Formula  Symmetry  System  Method  Remark  Result  experiment
bcc Fe  -  (110) face, 7.9 Å thick film  PET-OMat-S (machine-learned potential)  -  surface energy 2.58 J/m2  Fe (Im-3m): mean surface energy = 2 J/m²
Co2GeSi  C2/m  (100) surface, 17.3 Å film  MACE-MPA-0 (machine-learned potential)  -  surface energy 1.68 J/m2  -
As1 C2 La2 P1 Zn4  P4mm, No. 99  -  MACE-MPA-0 (machine-learned potential)  -  atomic volume 18.7 Å3/atom  -
YScN2  P4/nmm  -  HSE06  -  computed energy gap 1.04 eV  -
diamond (C)  -  neutral native carbon interstitial (Cᵢ), 32-atom simulation cell, with respect to the elemental phases  PBEsol  doubtful: it includes the strain energy of another functional's geometry  defect formation energy 11.19 eV  -
Cu3 Sn1  -  (0001) film, thickness ≈ 8 Å, Ga substituted for the outermost Sn  PBEsol  -  electron work function 4.80 eV  -
CsRbBrI  I4/mmm  -  PBE+D4  -  ΔHf -1.86 eV per atom  -
ScGaAl2P4  Pm  -  r2SCAN  -  mean bond length at the Sc site for 4-fold coordination 2.556 Å  -
La5YO9  Cm  P substituting for O (site 1 of 9), 1 in 18  PBEsol  -  ⟨d⟩ from the doped site to its 4 NNs 2.831 Å; change in average atomic volume 7.185 %  -
TaNbN2  P-3m1  -  vdW-DF-cx  -  density of states N(E) averaged over approximately EF ± 0.2 eV 0.272 states/eV per atom  -
Fe1 La2 Ru1 Si2  P-4m2, No. 115  -  PBE  -  a-axis length 4.177 Å; cell length c 7.198 Å; crystal density 6.490 g/cm^3; ⟨dNN⟩ 2.617 Å; mean bond length at the Fe site for 4-fold coordination 2.390 Å  -
Al2 Nb1 Ru1 Ti1  I4mm, No. 107  (110) face, 6.5 Å thick film  r2SCAN  -  surface energy 1.90 J/m2  -
ordered In₀.₅Ga₀.₅S₀.₅Se₀.₅  -  sheet  r2SCAN  -  a-axis length 3.821 Å; thickness excluding van der Waals radii 4.965 Å  -
Nb1 S2 Se2 W1  P3m1, No. 156  -  PBEsol  -  density of states N(E) averaged over approximately EF ± 0.4 eV 0.386 states/eV per atom  -
alpha-cristobalite GeO2  P41212  (001) surface, 11.0 Å film  PBE  -  ⟨dNN⟩ 1.740 Å; film thickness measured between the outermost atomic centers 10.52 Å; minimum interatomic distance 1.639 Å  -
stannite Cu₂CdGeSe₄  I-42m, No. 121  -  r2SCAN  -  a-axis length 5.774 Å; cell length c 11.08 Å  a = 5.748, c = 11.053 Å (tetragonal stannite, diffraction)
Al2 Ga1 P3  P3m1, No. 156  (11-20) face, 7.7 Å thick film  LDA  -  IP 5.79 eV  -
Ba1 O6 Sn1 Sr1 Ti1  I-4, No. 82  -  PBEsol  doubtful: the cell and its end members may not have kept one structure  mixing enthalpy with respect to I4/m Sr₂TiSnO₆ and I4/m Ba₂TiSnO₆ 9.008 meV/atom  -
Al2 In1 N3  Cmc2₁, No. 36  neutral nitrogen vacancy (VN) (3-fold site), 48-atom simulation cell, with respect to the elemental phases  PBE  -  defect formation energy 4.22 eV  -
ordered RbMgBr₁.₅I₁.₅  P-6m2, No. 187  -  PBEsol  -  atomic volume 35.7 Å3/atom  -
La1 Ni1 Pt4  Cmmm, No. 65  -  r2SCAN  doubtful: it includes the strain energy of another functional's geometry  ΔHf -0.77 eV per atom  -
ordered Si₀.₅Ge₀.₅  Pmma, No. 51  tantalum substitutional on silicon (TaSi), site fraction 1/16  RPBE  -  M_tot per cell 0.954 μ_B; largest local magnetic moment (spin contribution) 0.518 μ_B  -
δ-WN  -  (11-20) face, 7.2 Å thick film  PBE  -  ⟨dNN⟩ 2.138 Å; film thickness measured between the outermost atomic centers 5.594 Å; minimum interatomic distance 2.100 Å  -
S4 Se2 W3  Cm, No. 8  -  rev-vdW-DF2  -  hole effective mass (harmonic mean over directions) 0.753 m_0  -
ordered In₀.₇₅Ga₀.₂₅P  R3m, No. 160  neutral gallium vacancy (VGa), simulation box of 32 atoms  PBEsol  -  average outward displacement of the defect's nearest neighbors -0.119 Å; largest atomic shift in the host crystal 0.544 Å  -
orthorhombic ZnSb  -  (010) face, 7.8 Å thick film  LDA  -  IP 4.83 eV  -
Ba2YNbO6  Fm-3m  (110) surface, 6.0 Å film  HSE06@PBE  -  electron affinity (EA) 2.48 eV  -
ordered W₀.₅Mo₀.₅S₀.₂₅Te₁.₇₅  Pm, No. 6  sheet, 1L  PBE+rVV10L  -  density of states N(E) averaged over approximately EF ± 0.2 eV 0.303 states/eV per atom  -
Fe1 P1 S3  C2/m, No. 12  chlorine substitutional on sulfur (ClS) (site 1 of 2), dopant: Cl, 5.56%  rev-vdW-DF2  doubtful: the moment doesn't fit the electron count, so bands are partly filled on this k-mesh  computed E_LUMO − E_HOMO 0.000 eV  -
Ge1 S1 Se1  P3m1, No. 156  sheet, 3-layer stack  r2SCAN  doubtful: the smearing may have much effect on the result  electron affinity (EA) 6.24 eV  -
Mo2 Si6 W1  C222, No. 21  (001) face, 6.6 Å thick film  PW91  -  electron work function 4.26 eV  -
Al1 Ga1 In1 N3  P2₁, No. 4  (001) face, 14.7 Å thick film  HSE06@PBE  -  computed minimum vertical band gap 2.820 eV  -